Simulation summary

| Formula | Space group | Case | Method | Remark | Result | observed |
|---|---|---|---|---|---|---|
| NiCo | Pm$\bar{3}$m, No. 221 | - | RPA@PBEsol | doubtful: it includes the strain energy of another functional's geometry | formation energy 0.10 eV/atom | - |
| Au2HgGeS2Te2 | C2 | - | optPBE-vdW | - | volume 29.6 Å³/atom | - |
| Sn$_{2}$Be$_{2}$PAs$_{3}$ | C2, No. 5 | - | r²SCAN | without LO-TO splitting | highest zone-center phonon frequency 542 cm-1 | - |
| D022 TaAl3 | I4/mmm | - | LDA | - | density of states within about 0.4 eV of the Fermi level 0.191 states/eV per atom | - |
| Hg$_{3}$As$_{2}$I$_{2}$ | P$\bar{1}$, No. 2 | - | rVV10 | doubtful: it relaxed to a cell whose proportions differ from the given one's by over 8%; without LO-TO splitting | highest zone-center phonon frequency 208 cm-1 | - |
| AlIn$_{2}$BSb$_{4}$ | Amm2, No. 38 | - | HSE06 | doubtful: it includes the strain energy of another functional's geometry | formation energy 0.08 eV/atom | - |
| B$_{2}$AsP | P3m1, No. 156 | (1,1) superlattice | r²SCAN | - | mean lattice thermal conductivity at 300 K 342.8 W/(m K); lattice thermal conductivity across the c axis at 300 K 402.3 W/(m K); lattice thermal conductivity along the c axis at 300 K 223.7 W/(m K); mean lattice thermal conductivity at 300 K with a single isotope of each element 363.9 W/(m K) | - |
| CaAu2GeS2Se2 | C2 | - | PBEsol | doubtful | mean electronic relative permittivity 7.898; long-wavelength refractive index (mean over directions) 2.810 | - |
| Hf2Al | I4/mmm | - | PBEsol | - | density of states within about 0.2 eV of the Fermi level 0.458 states/eV per atom; mean Fermi velocity 5.207 10⁵ m/s; Drude plasma energy (mean over directions) 4.233 eV; Drude plasma energy (in the basal plane) 4.802 eV; Drude plasma energy (along c) 2.762 eV; resistivity times mean free path, ρλ (mean over directions) 15.99 10⁻¹⁶ Ω m² | - |
| TeCl | C2/m | - | optPBE-vdW | - | volume 31.3 Å³/atom | - |
| magnesium thioaluminate | P$\bar{4}$2m, No. 111 | - | AM05 | - | computed band gap 2.97 eV | MgAl2S4 (Pnma): optical gap 4.33 eV (at 13 K, by optical absorption, on a single crystal) |
| SnCoMn$_{2}$ | F$\bar{4}$3m, No. 216 | [111] axis strained uniaxially by +2.4% | MACE-MPA-0 (machine-learned potential) | - | volume 14.0 Å³/atom | - |